DFT results

[mTASK] ScB4N5 (space group Imm2, #44) (remark: doubtful): CBM effective mass = 0.76 m_0
[GGA-PBEsol] RhCo3 (space group P-6m2, #187), uniaxial strain ∥ [0001]: +1%, transverse dimensions constant: average nearest-neighbour interatomic distance = 2.472 Å, shortest Rh nearest-neighbour distance = 2.553 Å, maximum distance from Rh to its first-shell neighbors = 2.587 Å
[r²SCAN+SOC] CuAuLi8 (space group I4_1/a, #88), (001) in-plane biaxial strain of -0.5%: calculated band gap = 0.00 eV
[MACE-MPA-0 (machine-learned potential)] WNiCoCu (space group F-43m): formation energy per atom = 0.12 eV/atom
[HSE] corundum-type In2O3 (space group R-3c): calculated minimum direct energy gap = 2.768 eV; vs experiment: In2O3 (cubic, Ia-3): band gap = 2.8 eV
[HSE] Al6Si5 (space group R-3c, #167), under an applied pressure of 10 GPa: CBM effective mass = 0.22 m_0
[GGA-PBEsol] Ta2Sn3S6Se4 (space group P3m1, #156), under an applied pressure of 1.5 GPa: N(E) within ~0.4 eV of EF = 0.270 states/eV per atom
[r²SCAN] Na2MgSnS4 (space group I-42m, #121): CBM effective mass = 0.35 m_0
[HSE] La6C2SnSb (space group Fm-3m): N(E) within ~0.2 eV of EF = 0.510 states/eV per atom, Voigt–Reuss–Hill shear modulus = 46.10 GPa, modulus of elasticity (Hill average) = 112.7 GPa, C11 = 145.0 GPa, C12 = 29.02 GPa, C44 = 39.51 GPa
[GGA-PBEsol] CuCo5 (space group C2/m): N(E) within ~0.2 eV of EF = 0.990 states/eV per atom, spin polarization around the Fermi energy = -68.28 %, largest atomic spin magnetic moment = 1.581 μB
[GGA-PBEsol] PtGe (space group P6_3/mmc, #194): elastic Debye temperature θD = 250.1 K; vs experiment: PtGe (orthorhombic MnP-type, Pnma): Debye temperature = 274 K (ceramic, calorimetric, low-temperature specific heat fit below 6 K)
[mBEEF] CsBe4As3 (space group P4/mmm, #123): average volume per atom = 19.0 Å3/atom
[mBEEF] CdOsBr6 (space group R-3, #148): N(E) within ~0.2 eV of EF = 1.005 states/eV per atom
[r²SCAN] Ga4In3P5As2 (space group R3m), +1.5% biaxial strain in the (0001) plane: cell parameter a = 4.093 Å, cell length c = 68.98 Å, volumetric mass density = 4.620 g cm⁻³, average nearest-neighbour interatomic distance = 2.435 Å, shortest P nearest-neighbour distance = 2.354 Å, maximum distance from P to its first-shell neighbors = 2.558 Å
[MEAM (force field)] Mn3Co2Ni7 (space group Pmmm, #47), uniaxial strain ∥ [100]: -2.25%, transverse dimensions constant: ΔE vs. the undeformed cell = 4.480 meV/atom, uniaxial stress (tension positive) = -5.765 GPa
[DFT-LDA] CS2 (space group Cmce, #64) (remark: doubtful: it relaxed to a cell whose proportions differ from the given one's by over 8%; without LO-TO splitting): highest Γ-point phonon frequency = 1554 1/cm; vs experiment: highest zone-centre phonon = 1530 cm⁻¹ (ATR infrared)
[r²SCAN+D3(BJ)-ATM] C7H10NO5P (space group P-1, #2) (remark: doubtful): hole eff. mass (directional harmonic avg.) = 2.783 m_0
[r²SCAN] Rb2GeClBr5 (space group I4mm, #107): calculated minimum direct energy gap = 1.146 eV
[r²SCAN] Ta5Nb (space group P-3m1, #164), uniaxial strain ε = -0.75% along [0001]: avg. transverse strain εT = 0.242 %
[r²SCAN] Y4Co4InGa (space group C2), no spin: N(E) within ~0.2 eV of EF = 0.856 states/eV per atom, energy relative to the ferromagnetically initialized state = 74.95 meV per Co atom
[rVV10] C8H18As2O4 (space group C2/m), at 1 GPa: calculated band gap = 3.95 eV
[LDA (VWN)] Co3AgAu2Sb6 (space group R-3, #148): N(E) within ~0.4 eV of EF = 0.681 states/eV per atom
[WC] BaSr2Sc2O6 (space group I4/mmm, #139) (remark: doubtful: it includes the strain energy of another functional's geometry): formation energy per atom = -3.29 eV/atom
[r²SCAN] TaTiSn2Se8 (space group C2/m, #12): volumetric mass density = 5.849 g cm⁻³, average nearest-neighbour interatomic distance = 2.612 Å, cell parameter a = 13.14 Å, b = 7.755 Å, cell length c = 7.339 Å, β (conventional cell) = 123.6 °